First-principles data

Q: What does PBEsol give for Pt8Ni in I4/mmm?
A: The total magnetic moment per atom is 0.22 μB/atom.

Q: What does MGGAC give for U2PtC2 in I4/mmm?
A: The total magnetic moment per atom is 0.73 μB/atom.

Task: estimate the MVS result for MnCo in Pm-3m.
Answer: total magnetic moment per atom 2.47 μB/atom

Q: What does HSE12s give for CuUP2 in #139 (+3% (001) biaxial strain)?
A: The total magnetic moment per atom is 0.50 μB/atom.
Experiment gives CuUP2 (I4/mmm) a net moment of 0.245 μB/atom (by magnetic measurements, on a single crystal).

Q: What does PBEsol give for InGaFe in #47 (FM)?
A: The total magnetic moment per atom is 0.10 μB/atom.

Task: estimate the r2SCAN result for CoFe2Cu3 in #6 (at a pressure of 4 GPa).
Answer: total magnetic moment per atom 1.20 μB/atom

Task: estimate the HSEsol result for FeCuS3 in R-3.
Answer: total magnetic moment per atom 0.00 μB/atom

Q: What does r2SCAN give for PdCo2V4Mn in #139 (with the lattice vectors of MnFe4Co2Pd) (remark: doubtful)?
A: The total magnetic moment per atom is 0.79 μB/atom.

Q: What does r2SCAN give for SrCaCoMoO6 in I-4?
A: The total magnetic moment per atom is 0.30 μB/atom.

Q: What does r2SCAN give for Ni3Mn2 in #166 ((10-10) biaxial strain, ε∥ = -3.6%, ε⊥ = 0) (remark: doubtful)?
A: The total magnetic moment per atom is 0.80 μB/atom.

Q: What does LDA+U give for Sr2MnGe2OS6 in P-421m (spins ferromagnetic)?
A: The total magnetic moment per atom is 0.42 μB/atom.

Task: estimate the rMS-RPBEl result for RuCuZn2 in P42/mmc.
Answer: total magnetic moment per atom 0.12 μB/atom

Task: estimate the HSE06 result for In2PdNi5 in #139.
Answer: total magnetic moment per atom 0.36 μB/atom

Task: estimate the rev-vdW-DF2 result for AgCrP2S6 in P2/c (-1.2% uniaxial strain along [001]) (remark: not the ground state).
Answer: total magnetic moment per atom 0.30 μB/atom

Task: estimate the PBEsol result for MnFe2Si in Fm-3m.
Answer: total magnetic moment per atom 0.75 μB/atom
Experiment gives MnFe2Si (Fm-3m) a saturation moment per atom of 0.4625 μB (2 K, spontaneous magnetization).

Q: What does MGGAC give for FeAcO6Cl in #149?
A: The total magnetic moment per atom is 0.22 μB/atom.

Q: What does r2SCAN give for SnPt2Np2 in #127?
A: The total magnetic moment per atom is 1.49 μB/atom.

Q: What does rev-vdW-DF2+SOC give for Ru2Co2GeSi in #99?
A: The total magnetic moment per atom is 0.35 μB/atom.

Task: estimate the r2SCAN+SOC result for Ir2FeHf in #123.
Answer: total magnetic moment per atom 0.67 μB/atom

Q: What does PBEsol give for CaCu3O4 in Cmmm (-1.5% uniaxial strain along [010], other dimensions held)?
A: The total magnetic moment per atom is 0.03 μB/atom.

Q: What does PBEsol give for CoBa2PO6 in #225?
A: The total magnetic moment per atom is 0.40 μB/atom.

Task: estimate the LDA result for Mn2FeCoNi2 in P3m1 (+4.5% shear strain between [11-20] and [1-100]).
Answer: total magnetic moment per atom 1.91 μB/atom

Task: estimate the PBEsol result for FeScBa2O6 in #225.
Answer: total magnetic moment per atom 0.30 μB/atom

Task: estimate the revTPSS result for Mn2AgSnSe4 in I-42m.
Answer: total magnetic moment per atom 0.00 μB/atom